When unstrained AlAs (F-43m) is measured, the volume is 22.67 Å³/atom (diffraction). wurtzite AlAs in P6$_3$mc (+1% biaxial strain parallel to (0001)) was studied in DFT-PBE, where its volume equals 23.9 Å3/atom.